{"formula": "trigonal Y2Pt3PdAl2", "sg": "P3m1, trigonal", "case": "[0001] axis strained uniaxially by -1.5%", "xc": "LDA", "density of electronic states g(E) within roughly 0.2 eV on either side of the Fermi level [states/eV per atom]": 0.530}
{"formula": "hexagonal In3Y3RhCuZn", "sg": "P-62c, hexagonal", "xc": "MACE-MPA-0 (machine-learned potential)", "remark": "without LO-TO splitting", "highest Γ-point phonon frequency [cm^-1]": 186}
{"formula": "monoclinic Co2Pt2Ni3", "sg": "C2/m, monoclinic", "xc": "PBEsol", "bulk elastic modulus [GPa]": 245}
{"formula": "monoclinic Ti7Mn2", "sg": "C2/m, monoclinic", "xc": "SevenNet-l3i5 (machine-learned potential)", "remark": "without LO-TO splitting", "highest Γ-point phonon frequency [cm^-1]": 305}
{"formula": "monoclinic NbW2S3Te2Se", "sg": "Cm, monoclinic", "xc": "LDA", "remark": "doubtful: it includes the strain energy of another functional's geometry", "ΔHf [eV/atom]": -0.7}
{"formula": "rhombohedral Sc4CoAg2Ga", "sg": "R-3m, rhombohedral", "xc": "PET-OMat-S (machine-learned potential)", "mean atomic volume [Å³ per atom]": 19}
{"formula": "Ti4Mo3", "sg": "Cm", "case": "at 10 GPa", "xc": "HSE06", "calculated VBM–CBM gap [eV]": 0.0}
{"formula": "monoclinic Ba4PtAu", "sg": "C2/m, monoclinic", "xc": "LDA", "density of electronic states g(E) within roughly 0.2 eV on either side of the Fermi level [states/eV per atom]": 0.606}
{"formula": "orthorhombic LuInS3", "sg": "Cmc21, orthorhombic", "xc": "r2SCAN", "remark": "doubtful: it includes the strain energy of another functional's geometry", "ΔHf [eV/atom]": -1.5}
{"formula": "calcite-type InBO3", "sg": "R-3c", "case": "-1% uniaxial strain along [1-100]", "measured": "unstrained InBO3 (R-3c): band gap = 5.4 eV (powder)", "xc": "LDA", "calculated VBM–CBM gap [eV]": 2.9}
{"formula": "monoclinic In2VF6", "sg": "C2/m, monoclinic", "case": "without spin polarization", "xc": "PBEsol", "mean atomic volume [Å³ per atom]": 16}
{"formula": "cubic Mg6TiO8", "sg": "Fm-3m, cubic", "case": "[001] axis strained uniaxially by +2%", "xc": "CAM-B3LYP", "lowest Γ-point phonon frequency excluding acoustic modes (imaginary reported as negative) [cm^-1]": 176.6}
{"formula": "Hf2VRu", "sg": "P4/mmm", "xc": "PBEsol", "remark": "not the ground state", "total magnetic moment per atom [μB per atom]": 0.1}
{"formula": "Y2NiAl4Si2", "sg": "I4/mmm", "xc": "MACE-MPA-0 (machine-learned potential)", "mean atomic volume [Å³ per atom]": 18}
{"formula": "rhombohedral AuCuBr6", "sg": "R-3, rhombohedral", "case": "ε_biax = -1% in the (0001) plane", "xc": "GAM", "mean atomic volume [Å³ per atom]": 30}
{"formula": "orthorhombic Si2CGe", "sg": "Pmc21, orthorhombic", "case": "ε_biax = -1.5% in the (100) plane", "xc": "r2SCAN-L", "density of electronic states g(E) within roughly 0.2 eV on either side of the Fermi level [states/eV per atom]": 0.055, "strain energy per atom [meV/atom]": 7.126, "average in-plane stress (tensile positive) [GPa]": -5.008}
{"formula": "monoclinic K2SnI6", "sg": "P21/c, monoclinic", "xc": "r2SCAN", "ΔHf [eV/atom]": -1.1}
{"formula": "tetragonal Cs2ScBr5", "sg": "P4/mmm, tetragonal", "xc": "BLYP", "ΔHf [eV/atom]": -1.9}
{"formula": "hexagonal Mg2LaZnAs3", "sg": "P63/mmc, hexagonal", "case": "constrained to the Mg2LaZnP3 lattice", "xc": "r2SCAN", "CBM effective mass [m_e]": 0.41}
{"formula": "orthorhombic Cr2C (dichromium carbide)", "sg": "Fddd, orthorhombic", "xc": "MACE-MPA-0 (machine-learned potential)", "mean atomic volume [Å³ per atom]": 9}
{"formula": "Sn3HfS3Se5", "sg": "P3m1", "xc": "HSE06", "calculated VBM–CBM gap [eV]": 1.2}
{"formula": "monoclinic C3Br3N3", "sg": "C2/c, monoclinic", "measured": "CNBr (Pmmn): formation enthalpy = 33.58 kcal/mol (298 K)", "xc": "r2SCAN+D3(BJ)", "remark": "doubtful: it includes the strain energy of another functional's geometry", "ΔHf [eV/atom]": 0.1}
{"formula": "HfRhGe", "sg": "Pnma", "xc": "HSE06", "density of electronic states g(E) within roughly 0.4 eV on either side of the Fermi level [states/eV per atom]": 0.488}
{"formula": "tetragonal SrCrF4", "sg": "I4/mcm, tetragonal", "case": "antiferromagnetic order between adjacent (101) planes", "xc": "PBEsol", "total magnetic moment per atom [μB per atom]": 0.0}
{"formula": "orthorhombic ScPt2Ga", "sg": "Cmcm, orthorhombic", "xc": "MACE-MPA-0 (machine-learned potential)", "ΔHf [eV/atom]": -1.0}
{"formula": "Ba3Al2GeSi", "sg": "Imm2", "xc": "r2SCAN", "mean atomic volume [Å³ per atom]": 32}
{"formula": "rhombohedral Cr3S4", "sg": "R-3, rhombohedral", "case": "at 2 GPa", "measured": "Cr3S4 (C2/m) at ambient pressure: volume = 15.71 Å³/atom (diffraction)", "xc": "PBEsol", "mean atomic volume [Å³ per atom]": 15}
{"formula": "Lu3Ru2Pt", "sg": "P4/mmm", "xc": "MACE-MPA-0 (machine-learned potential)", "Hill shear modulus [GPa]": 51.43, "VRH Young's modulus [GPa]": 135.5, "elastic constant C11 [GPa]": 237.1, "elastic constant C12 [GPa]": 77.83, "elastic constant C13 [GPa]": 80.17, "elastic constant C33 [GPa]": 174.8}
{"formula": "triclinic C16Cl8N2", "sg": "P-1, triclinic", "xc": "DD-RSH-CAM", "calculated smallest direct gap [eV]": 2.841}
{"formula": "rhombohedral Y2Sb2Te3", "sg": "R-3m, rhombohedral", "xc": "HISS", "calculated VBM–CBM gap [eV]": 0.0}
{"formula": "monoclinic Mn2Co2Al7", "sg": "C2/m, monoclinic", "case": "ε_biax = -2% in the (001) plane", "xc": "PBEsol+DMFT", "largest local d moment surviving at long times in the paramagnet [μB]": 1.430, "max. instantaneous d moment [μB]": 2.312, "quasiparticle mass renormalisation": 2.565}
{"formula": "Nb2Mo2CN3", "sg": "P3m1", "case": "+2.4% uniaxial strain along [0001], other dimensions held", "xc": "r2SCAN", "density of electronic states g(E) within roughly 0.2 eV on either side of the Fermi level [states/eV per atom]": 0.337, "strain energy per atom [meV/atom]": 11.98, "uniaxial stress (+ tensile, − compressive) [GPa]": 15.27}